{"formula": "Ta4Rh3", "sg": "P6/mmm", "xc": "DFT (r2SCAN)", "crystal density [g/cm3]": 15.16, "mean distance to the closest neighbouring atom [Å]": 2.625, "lattice parameter a [Å]": 5.140, "lattice parameter c [Å]": 4.942, "average Rh-site bond length (12 nearest neighbors) [Å]": 2.769}
{"formula": "MgCd2SSe2", "sg": "Cmc21, no. 36", "xc": "DFT (r2SCAN)", "heat of formation [eV atom⁻¹]": -1.04}
{"formula": "HfZr2NbN4", "sg": "I4/mmm, no. 139", "xc": "PET-OMat-S (machine-learned potential)", "Hill shear modulus [GPa]": 119.2, "Hill-averaged Young's modulus [GPa]": 309.3, "second-order elastic constant C11 [GPa]": 514.8, "second-order elastic constant C12 [GPa]": 128.1, "second-order elastic constant C13 [GPa]": 115.0, "second-order elastic constant C33 [GPa]": 541.2}
{"formula": "MgCdInBi", "sg": "Pmmm, no. 47", "xc": "hybrid DFT (HSE06)", "remark": "without LO-TO splitting", "highest phonon wavenumber at q = 0 (without LO–TO splitting) [cm^-1]": 170}
{"formula": "MgV2I6", "sg": "C2/m, no. 12", "xc": "HSE06+D3(BJ)", "calculated band gap [eV]": 3.54}
{"formula": "Ca2Au2Ag2Si3Ge", "sg": "C2", "xc": "DFT (PBEsol)", "V/N [Å³/atom]": 18.8}
{"formula": "Ta4Cr3", "sg": "P6/mmm, no. 191", "case": "[0001] axis strained uniaxially by +1.2%", "xc": "BEEF-vdW", "calculated band gap [eV]": 0.00}
{"formula": "NbPSe", "sg": "Immm, no. 71", "xc": "optB88-vdW", "calculated band gap [eV]": 0.00}
{"formula": "IrCuZnSn", "sg": "I-4m2, no. 119", "xc": "DFT (PBEsol)", "heat of formation [eV atom⁻¹]": -0.09}
{"formula": "MoPt2-type VPt2", "case": "(010) biaxial strain, ε = -0.75%", "xc": "SG4", "V/N [Å³/atom]": 14.1, "observed": "unstrained VPt2 (Immm): volume 14.39 Å³/atom (diffraction)"}
{"formula": "Ca2CdSbBi", "sg": "Cmc21", "xc": "DFT (r2SCAN)", "lowest zone-centre optic mode frequency (negative when imaginary) [cm^-1]": 41.30, "average lattice thermal conductivity at 300 K [W m⁻¹ K⁻¹]": 0.724, "average lattice thermal conductivity of the isotopically pure crystal at 300 K [W m⁻¹ K⁻¹]": 0.728}
{"formula": "Hg2InAlF4", "sg": "P1", "xc": "DFT (PBEsol)", "hole conductivity effective mass (directional harmonic mean) [mₑ]": 0.147, "Hill shear modulus [GPa]": 2.57, "Hill-averaged Young's modulus [GPa]": 6.98, "Hill-averaged Poisson ratio": 0.355, "longitudinal wave velocity of the polycrystalline aggregate [km/s]": 1.425}